First-principles data

We ran DFT-r2SCAN on BaSrCu2 in P63mc and found that its heat of formation is -0.05 eV atom⁻¹.
We ran DFT-r2SCAN on vacancy-ordered double perovskite cesium hexachloroplatinate(IV) and found that its heat of formation is -1.52 eV atom⁻¹.
When Na<sub>3</sub>VS<sub>4</sub> (sodium vanadium sulfide) in P-42<sub>1</sub>c (gap: G0W0) is calculated with the Bethe-Salpeter equation (on r2SCAN's bands), the E<sub>b</sub>^BSE (lowest singlet exciton) is 0.461 eV and the singlet–triplet exchange splitting of the lowest exciton is 92.0 meV.
When Ba<sub>4</sub>PtHg<sub>3</sub> intermetallic in Im-3m is calculated with DFT-PBEsol, the ρ<sub>calc</sub> is 8.78 g/cm^3 and the DOS(E<sub>F</sub>) is 0.75 per eV per atom.
When ZnSiO<sub>3</sub> ilmenite is calculated with DFT-r2SCAN, the static dielectric constant is 12.5.
We ran DFT-r2SCAN on SrO (strontium oxide) in P6<sub>3</sub>/mmc and found that its V/N is 17.1 Å³/atom. Experimentally, SrO (Fm-3m) has a volume of 17.01 Å³/atom (diffraction).
When RbGa<sub>3</sub> intermetallic in I-4m2 (start: r²SCAN) is calculated with GW (G₀W₀@r2SCAN), the calculated E<sub>g</sub> is 0.53 eV.
When KTl<sub>3</sub>F<sub>4</sub> (potassium thallium fluoride) in P4mm is calculated with vdW-DF-cx, the V/N is 20.8 Å³/atom.
When MgSb2I2 in R-3m is calculated with DFT-HSE06, the calculated smallest direct band-gap energy E<sub>g</sub>,dir is 2.03 eV.
We ran DFT-r2SCAN on Ba3Rh2Ge2 in I4/mmm and found that its V/N is 34.4 Å³/atom.
When Ti<sub>2</sub>Mo<sub>3</sub>S<sub>10</sub> (titanium molybdenum sulfide) in Cm is calculated with DFT-r2SCAN, the V/N is 19.2 Å³/atom.
When Nb<sub>4</sub>SnB<sub>2</sub>S in P-6m2 is calculated with DFT-r2SCAN, the calculated E<sub>g</sub> is 0.00 eV.
When Sb<sub>2</sub>(AsO<sub>4</sub>)(PO<sub>4</sub>) in P2<sub>1</sub>/m is calculated with DFT-r2SCAN, the largest principal effective mass of holes is 5.56 m_0, the splitting between the top two valence bands at the VBM is 0.02 eV, the closest approach in energy of the next band to the lowest conduction band in the vicinity of the CBM is 0.00 eV, the minimum splitting between the top two valence bands near the VBM is 0.00 eV, the energy of the lowest opposite-spin conduction state above the conduction band minimum is 0.00 eV and the splitting between the spin-up and spin-down valence band maxima is 0.00 eV.
We ran DFT-r2SCAN on Ti<sub>2</sub>MoSn intermetallic in Cmcm and found that its V/N is 17.2 Å³/atom.
We ran a fit to the RPA's screening (on r2SCAN's bands) on RbAgTe (rubidium silver telluride) in Pnma and found that its screening wavenumber is 1.22 Å⁻¹.
We ran DFT-HSE06 on Li4MoO5 in Cc and found that its calculated E<sub>g</sub> is 3.89 eV.
When alpha-Ga<sub>2</sub>O<sub>3</sub> (temperature: 300) is calculated with DFT-PBEsol, the relative contribution of four-phonon processes to the scattering of heat-carrying modes at 300 K, from the Boltzmann transport equation with the PBEsol functional is 5 % and the mean free path at which the normalised cumulative κ<sub>ph</sub> reaches 0.5 at 300 K in PBEsol BTE calculations is 62.6 nm.
When LuZnSiAs in P4/nmm is calculated with DFT-r2SCAN, the magnetic moment is 0.00 Bohr magnetons per atom.
When half-Heusler ScRhTe is calculated with DFT-r2SCAN, the calculated smallest direct band-gap energy E<sub>g</sub>,dir is 0.84 eV.
When CsCO<sub>2</sub>N<sub>4</sub> in P-1 is calculated with DFT-r2SCAN, the magnetic moment is 0.00 Bohr magnetons per atom.
We ran r2SCAN+rVV10 on β-BaZn<sub>2</sub>As<sub>2</sub> in I4/mmm and found that its calculated E<sub>g</sub> is 0.00 eV. When it is measured, the band gap is 0.23 eV (tetragonal ThCr2Si2-type (beta), ceramic, four-probe dc conductivity).
We ran DFT-PBEsol on AgCu<sub>2</sub>S<sub>2</sub> (silver copper sulfide) in P-42<sub>1</sub>m (wavelength: 633, thickness: 200) and found that its b* value is -10, its CIELAB chroma C*<sub>ab</sub> is 11, its flat-surface solar absorptance is 66 %, its visible light transmittance of a film 200 nm thick is 6 %, its width of the hyperbolic energy window is 0.00 eV and its variation of reflectance R with polarisation at 633 nm is 5 points.
When LaIrP (lanthanum iridium phosphide) in I4<sub>1</sub>md is calculated with DFT-r2SCAN, the intrinsic resistivity at 300 K is 99.7 uOhm cm.
When RbBe<sub>2</sub>F<sub>5</sub> (rubidium beryllium fluoride) in R32 is calculated with DFT-r2SCAN, the electronic dielectric constant is 1.78, the lowest Γ-point optical vibrational wavenumber is -41 cm^-1 and the highest zone-centre phonon wavenumber with the longitudinal-optical (LO) correction is 1039 cm^-1.
When tellurite (TeO<sub>2</sub>) is calculated with DFT-r2SCAN, the largest principal effective mass of holes is 2.72 m_0, the splitting between the top two valence bands at the VBM is 0.26 eV, the closest approach in energy of the next band to the lowest conduction band in the vicinity of the CBM is 0.45 eV, the minimum splitting between the top two valence bands near the VBM is 0.00 eV, the energy of the lowest opposite-spin conduction state above the conduction band minimum is 0.00 eV and the splitting between the spin-up and spin-down valence band maxima is 0.00 eV.
We ran DFT-r2SCAN on UTc<sub>2</sub>Sn intermetallic in Fm-3m and found that its maximum local magnetic moment is 1.44 Bohr magnetons, its magnetization is 0.00 T, its Fermi-level spin polarization magnitude is 0.0 % and its min(E<sub>non</sub>-FM) − E<sub>FM</sub> is -35.8 meV per magnetic atom.
When LiCaAcN<sub>2</sub> (lithium calcium actinium nitride) in P3m1 is calculated with r2SCAN+rVV10, the static dielectric constant is 25.3.
We ran DFT-r2SCAN on Zr<sub>6</sub>PdSb<sub>2</sub> (zirconium palladium antimonide) in P-62m and found that its V/N is 22.0 Å³/atom.
We ran DFT-r2SCAN on Ti2BSb in P63/mmc and found that its ρ<sub>calc</sub> is 5.99 g/cm^3, its cohesive energy is 5.12 eV atom⁻¹ and its DOS(E<sub>F</sub>) is 0.57 per eV per atom.
When CaFe<sub>2</sub>Si<sub>2</sub> (calcium iron silicide) in I4/mmm is calculated with DFT-PBEsol, the ρ<sub>calc</sub> is 4.65 g/cm^3 and the DOS(E<sub>F</sub>) is 0.74 per eV per atom.
When K7TaAs4 in Pmn21 is calculated with r2SCAN, of the electrons alone, at long wavelengths, the birefringence magnitude is 0.033 and the refr. index is 2.286.
We ran DFT-r2SCAN on Mo<sub>3</sub>P (molybdenum phosphide) in I-42m and found that its ρ<sub>calc</sub> is 9.16 g/cm^3, its energy above the convex hull of competing phases is -2 meV/atom, its cohesive energy is 5.43 eV atom⁻¹ and its DOS(E<sub>F</sub>) is 0.70 per eV per atom. When Mo3P (I-42m) is measured, the density is 9.07 g/cm³ (α-V3S type, 298 K).